Simulation summary

| formula | space group | functional | result | measured |
|---|---|---|---|---|
| Sc2LaTe4 | Pnma, No. 62 | r²SCAN+rVV10 | shear modulus 29 GPa; Young's modulus 74 GPa | - |
| Al4NiSr | Cmcm, No. 63 | DFT-r2SCAN | shear modulus 57 GPa; Young's modulus 135 GPa | - |
| α-NbBiO4 | - | DFT-r2SCAN | calculated least direct gap 3.54 eV | NbBiO4 (P-1): band gap 3.36 eV (powder, diffuse reflectance) |
| RhPrBr | P-3m1, No. 164 | r²SCAN+rVV10 | volume 27.9 Å³ per atom | - |